DFT results

Within HSE06 on r²SCAN+rVV10 geometries, rutile TiO2 ((101) film clamped to the lattice of RhO2, space group P21/c) (remark: not checked against measurements) is found to have a calculated band-gap energy of 3.43 eV.
Within RPBE, the hcp Ru(0001) / 4 atomic planes of hcp Ti(0001) / hcp Ru(0001) junction (films in order from the bottom, supercell of 16/13/16 surface cells, strained ≤ 1.5% to match, close-packed rows of each film at 14° then 14° to those of the film below) (remark: the same calculation in r2SCAN missed its lab check; an idealized interface) is found to have a work of adhesion Wad at the Ti/upper Ru interface of 4.34 J/m2.
Within B3LYP-D4/C-PCM with no outer waters, aqueous [Ga(C3H4N2)(OH)(H2O)4]²⁺ (octahedral, singlet, ligand bound by 1 ring N, protonated at ring N; ligand, in any protonation state: pyrazole) is found to have a d(O–H) of the most positively charged hydrogen of 0.973 Å, a vibrational ZPE of 491.0 kJ mol⁻¹ and a coordination number of gallium of 6.
A free-standing 0.64 nm thick (001) film of RhSi in Pnma (8 atomic layers, both faces Si-terminated and cut 0.93 Å above the next Rh layer) was studied in PBEsol + non-self-consistent spin-orbit coupling on rescaled r²SCAN geometries, where its density of states at the Fermi level equals 0.539 states/(eV atom).
Within rev-vdW-DF2, the band of the symmetric Ga-C stretch of CH3 bonded to Ga (mixed with the motion of the slab's own bonds; 2 modes per cell) at the reacting site after the step O-H* + GaMe3 → O-GaMe2* + CH4 on α-cristobalite SiO2(101) with a single-silanol density of 4.9 nm⁻² (1.6 nm² surface cell) (remark: the product may have lower forms) is found to have a bond length averaged over the stretching bonds of 1.956 Å.
Within r²SCAN+rVV10, Mo(CO)6 adsorbed on a full inhibitor layer of ethanol (bound by EtOH → C2H5O* + ½ H2; 5.9 per nm²), less one molecule per cell, on bare Mo(110) (1.54 nm² cell) (remark: not checked against measurements; the adsorbed molecule has taken so much charge that it has all but reacted; the inhibitors move aside, over an unknown barrier; the reference layer relaxed to a lower form) is found to have an adsorption energy of the intact molecule, negative when bound of -3.69 eV.
An O atom (bonded to 1 In and 2 Ga; 2.70 Å from the defect) at interstitial H (charge -1; as a hydroxyl; nearest metals Ga at 2.5 Å, In at 2.6 Å, Ga at 2.7 Å, Ga at 3.0 Å and Ga at 3.1 Å) in In-Ga-O in the amorphous phase (In:Ga at. ratio 1:5) was studied in r2SCAN (remark: not checked against measurements; a learned potential made the glass; metals trap two of the electrons, and in HSE06 such forms are almost never as stable as charge +1; without the cell's charged background, about 0.2 eV higher per unit of positive charge; with the core hole its sign may differ), where its O 1s XPS binding energy shift (initial-state approximation) referenced to the mean of all O sites in the defect-free film equals -0.63 eV and its defect-induced initial-state shift in the O 1s binding energy of the same atom equals -0.54 eV.
hydrogen interstitial defect in a-In-Zn-O, In/Zn = 1/3 (charge: +1, geometry: hydroxyl, O–Zn: 1.98 Å, O–In: 2.28 Å, H to next O: 1.82 Å) was studied in r2SCAN (remark: a learned potential made the glass; this method's wavenumbers just missed their lab check), where its harmonic wavenumber of the O–H stretching mode equals 3315 1/cm, its O-H bond length equals 0.987 Å and its QB(H) equals 0.60 e.
Within PBEsol (partly with r²SCAN force constants) + T-matrix and Boltzmann transport, a substitutional nickel impurity at the silicon site in 3C-SiC in F-43m (-1 charge state with 3 unpaired e⁻, excluding scattering by free carriers) (remark: the same calculation in r2SCAN missed its lab check on dopants that give free carriers; the defect's scattering is probably a little low; leaves out scattering by the defect's spin or reorientation; may not be converged in the phonon mesh; from a small supercell, whose images affect the defect strongly) is found to have a κ_lat(300 K) at a defect concentration of 1×10¹⁷ cm⁻³ of 481 W/(m·K), a phononic thermal conductivity at room temperature with 1 × 10¹⁸ defects per cubic centimeter of 467 W/(m·K), a lattice thermal conductivity at room temperature for a defect concentration of 1 × 10¹⁹ cm⁻³ of 392 W/(m·K), a lattice thermal conductivity (LTC) with 1 × 10^20 defects/cm^3 at room temperature of 233 W/(m·K) and a lattice thermal conductivity at room temperature for a defect concentration of 1 × 10²¹ cm⁻³ of 109 W/(m·K).
the H–Te pair (neutral atoms, isolated) (lowest electronic state found, head-on collision, vs. center-of-mass energy) was studied in scalar-relativistic r²SCAN (remark: not checked against measurements), where its classical turning point at 1000 eV equals 0.2062 Å and its classical turning point at 3000 eV equals 0.1101 Å.
Within ωB97M-V/C-PCM//B3LYP-D4, the SiH(SiH3)2-H + HO2⁻ reaction (aqueous Si-H oxidation, cluster model of Si) (microsolvated by 3 additional H2O, c(etchant) = 1 mol/L, oxidation in multiple steps) (remark: this method missed its lab check; probably too high, as this functional overestimates saddles with a long O-O bond) is found to have a ΔG‡ of TS2 for H transfer with O–H formation, Si–H cleavage and O–O cleavage at 25 °C, measured from the separated reactants of 78.6 kJ mol⁻¹.
*CHCHCCH2O → *CCHCCH2O + *H over Ru(10-11) was studied in r²SCAN+rVV10//rev-vdW-DF2 (remark: not checked against measurements), where its ΔE_rxn (species adsorbed separately) equals -0.23 eV.
Within HSE06, the N_O defect in a-In-Ga-Zn-O with a cation ratio of In:Ga:Zn = 1:1:2 (O site originally coordinated by two Zn (1.97, 2.07 Å) and two In (2.13, 2.29 Å), Fermi level at the CBM, relative to ½N2 and ½O2) (remark: a learned potential made the glass; not checked against measurements, and a related check on crystals missed; a single hole may be bound too weakly; one site in one model) is found to have a formation energy in charge state 0 of 4.88 eV.
Within ωB97M(2)//PBE0-D3(BJ), the gas-phase reaction Al(N(CH3)2)2(acac) → Al(N(CH3)2)(acac) + N(CH3)2 (acac: acetylacetonate) (remark: not checked against measurements) is found to have a reaction enthalpy ΔrH at T = 298 K of 370.8 kJ mol⁻¹.
Within r2SCAN, the Ta vacancy on Si/Ta-terminated CuAl2-type Ta2Si(110) (ideal cut, lowest-energy termination) (remark: this method missed its lab check on pure metals' adatoms; this ideal face wouldn't be stable in equilibrium) is found to have a migration barrier parallel to [001] of 3.13 eV.
TlCu4S3 in P4/mmm (geometry optimized at the r²SCAN level) was studied in PBEsol + Boltzmann transport with a constant relaxation time (remark: the same calculation in r2SCAN missed its lab check on Hall coefficients for a constant mean free path; so anisotropic that a polycrystal's value can lie far from the mean), where its low-field Hall coefficient R0 for H ∥ a at T = 295 K equals 1.18 ×10⁻¹⁰ m³/C, its normal Hall coefficient at 295 K in a weak magnetic field parallel to c (negative for n-type conduction) equals 4.30 ×10⁻¹⁰ m³/C and its direction-averaged ordinary low-field Hall coefficient RH at 295 K (negative for electrons) equals 2.22 ×10⁻¹⁰ m³/C.
Within PBEsol on HSE06 geometries, interstitial H next to interstitial H in HfSiO4 in I41/amd (charge -1, spin 1/2, about C2 symmetry, nucleus: O with 1 Si at 1.70 Å and 2 Hf at 2.10 to 2.22 Å, 2.57 Å from the atom with the most spin, mean of 2 alike) (remark: this charge is never the stable one) is found to have a ¹⁷O Fermi contact term of -15.0 MHz, an anisotropic ¹⁷O hyperfine coupling constant b (A∥ = a + 2b) of -2.94 MHz, a ¹⁷O quadrupolar coupling constant CQ of -2.77 MHz and a Voronoi spin population of the atom of 0.022 electrons.
A substitutional cobalt impurity at the aluminum site in cubic AlAs (total spin moment of 2 μB in the 0 charge state and 3 μB in the -1 charge state) was studied in HISS (remark: such values missed their lab check), where its effective harmonic phonon energy of the q = 0 potential energy curve in the 0/-1 configuration coordinate diagram equals 21 meV, its E(q = -1, Req of q = 0) − E(q = -1, Req of q = -1) equals 0.20 eV, its Huang–Rhys factor in charge state -1, starting from the geometry of charge state 0 equals 7.4, its effective harmonic phonon energy of the q = -1 potential energy curve in the 0/-1 configuration coordinate diagram equals 24 meV and its emission linewidth at 0 K for electron capture by the 0 charge state equals 0.18 eV.
Within PBEsol, Li2RhGa in F-43m is found to have a length of lattice vector a of 5.9153 Å. As measured, Li2RhGa (F-43m) has a = 6.032 Å (diffraction).
Within RPBE, a missing vanadium atom on the C40 VSi2(0001) surface terminated by a mixed silicon–vanadium layer (bulk-truncated surface) (remark: not checked against measurements; uses lower magnetic states in which it wasn't relaxed; this ideal face wouldn't be stable in equilibrium) is found to have a 300 °C effective formation energy referred to the bulk crystal at stoichiometry of 0.04 eV.
Within optB88-vdW on rev-vdW-DF2 geometries, an ordered monolayer of the thiol C12H26S (R-SH → RS* + H*, R = dodecyl, H* on a surface anion) on bare wurtzite ZnO(10-10) (2-molecule cell, 3.98 molecules/nm²) (remark: this kind of calculation missed its lab check; such changes were mostly too negative) is found to have a surface-dipole contribution to the work function change on coating (vacuum-level step, no band bending) of -0.72 eV.
the gas-phase reaction Si(CH3)3(N(CH3)2) + SiF(OH)(OSiH3)2 → Si(CH3)3(OSiF(OSiH3)2) + HN(CH3)2 (second reactant: a molecular model of a silanol beside a fluoride; surface modeled: silica) was studied in r²SCAN-D4//ωB97X-D3(BJ) (remark: not checked against measurements), where its ΔH‡ (298 K, singlet path, vs. separated reactants) equals 14.1 kJ mol⁻¹.
Within r2SCAN, a substitutional lead impurity at the zirconium site in monoclinic ZrO2 in P21/c (charge state -2) is found to have a 2-atom average of the O net atomic charge (Bader) at 2.3 Å from the defect center of -1.27 e, a 2-atom average of the O net atomic charge (Bader) at 2.4 Å from the defect center of -1.30 e, a 2-atom average of the O net atomic charge (Bader) at 2.5 Å from the defect center of -1.33 e, a QTAIM charge of a single O atom 2.6 Å away from the defect centre of -1.34 e, a QTAIM charge of a single Zr atom 3.4 Å away from the defect centre of 2.63 e and a 4-atom average of the Zr net atomic charge (Bader) at 3.5 Å from the defect center of 2.65 e.
gaseous Zr(CF3)(OMe)3 (name: trimethoxo(trifluoromethyl)zirconium) was studied in ωB97M-V//ωB97X-D3(BJ) (remark: not checked against measurements), where its IP_vert equals 9.97 eV, its adiabatic ionisation energy to the rearranged cation equals 8.61 eV, its adiabatic electron affinity (EA_a) equals 0.29 eV and its first VDE of the corresponding monoanion equals 1.34 eV.